Computed values

According to LAK, orthorhombic BaMnF4 (space group No. 36) has a bulk elastic modulus of 62 GPa.
At the MS2 level, chalcopyrite ZnSnAs2 shows a bulk elastic modulus of 61 GPa.
At the vdW-DF2 level, tetragonal BiCuOSe (space group No. 129) shows a bulk elastic modulus of 60 GPa. When it is measured, the bulk modulus is 83 GPa (powder, synchrotron XRD in diamond anvil cell).
At the rVV10 level, skutterudite IrAs3 shows a bulk elastic modulus of 118 GPa. Experimentally, it has a bulk modulus of 150 GPa (skutterudite).
According to revPBE+D3, fcc Ca (space group Fm-3m) has a bulk elastic modulus of 18 GPa. Measurements on it find a bulk modulus of 17.6 GPa.
According to BEEF-vdW, under hydrostatic pressure, Mn3O4 (space group I41/amd) has a bulk elastic modulus of 105 GPa. When it is measured, the bulk modulus is 137.4 GPa.
According to PBE+U, scheelite-type PbWO4 (space group I41/a) has a bulk elastic modulus of 66 GPa. When it is measured, the bulk modulus is 64 GPa (scheelite type, high-pressure unit-cell compression).
At the revTPSS level, orthorhombic CeRhAs (space group No. 62) shows a bulk elastic modulus of 119 GPa. When it is measured, the bulk modulus is 70 GPa (250 K, synchrotron powder XRD in a diamond anvil cell to 2.5 GPa).
According to DFT (PBE), hcp Ti has a bulk elastic modulus of 112 GPa. Experimentally, it has a bulk modulus of 108 GPa (polycrystal, 293 K).
At the SCAN level, cubic BaB6 (space group No. 221) shows a bulk elastic modulus of 154 GPa.
At the rVV10 level, monoclinic Ni3Sn4 (space group No. 12) shows a bulk elastic modulus of 93 GPa.
According to DFT-LDA, CaB6 (space group Pm-3m) has a bulk elastic modulus of 159 GPa. When CaB6 (Pm-3m) is measured, the bulk modulus is 170 GPa (powder, synchrotron XRD in a diamond anvil cell at room temperature).
At the LAK level, auricupride (Cu3Au) shows a bulk elastic modulus of 134 GPa. Experimentally, it has a bulk modulus of 152 GPa.
According to AM05, Reuss's bound, as under hydrostatic pressure, delafossite PdCrO2 has a bulk elastic modulus of 154 GPa.
At the r²SCAN+rVV10 level, orthorhombic PbFeO(BO3) (space group No. 62) shows a bulk elastic modulus of 76 GPa.
According to HSE06+D3, ilmenite (FeTiO3) (remark: D3 may have made this false; near a switch in D3) has a bulk elastic modulus of 197 GPa. Experiment gives it a bulk modulus of 170 GPa (ilmenite, 298 K).
According to PBE0, cubic KI (space group No. 225) has a bulk elastic modulus of 11 GPa. When it is measured, the bulk modulus is 11.7 GPa (rocksalt, 293 K).
According to B3LYP, hP12-WB2 has a bulk elastic modulus of 323 GPa. Experimentally, WB2 (P63/mmc) has a bulk modulus of 349 GPa (powder, ultrasonic).
According to r²SCAN+D3, cubic SrF2 (space group Fm-3m) has a bulk elastic modulus of 76 GPa. Experimentally, it has a bulk modulus of 69 GPa.
At the r²SCAN0 level, C15 TaV2 (space group Fd-3m) shows a bulk elastic modulus of 202 GPa. Experiment gives TaV2 (Fd-3m) a bulk modulus of 194 GPa (C15, 298 K).
At the r²SCANh level, diamond cubic Si shows a bulk elastic modulus of 99 GPa. Experiment gives it a bulk modulus of 98.8 GPa (isothermal).
At the vdW-DF2, Reuss's bound, as under hydrostatic pressure level, paraelectric CsH2PO4 shows a bulk elastic modulus of 22 GPa.
According to r²SCANh, orthorhombic CsPbBr3 (space group Pnma) has a bulk elastic modulus of 19 GPa. In experiments on it, the bulk modulus is 15 GPa (orange 3D perovskite, single crystal, high-pressure single-crystal XRD).
At the DFT (PBEsol) level, rutile MnF2 shows a bulk elastic modulus of 94 GPa. Experiment gives it a bulk modulus of 86 GPa.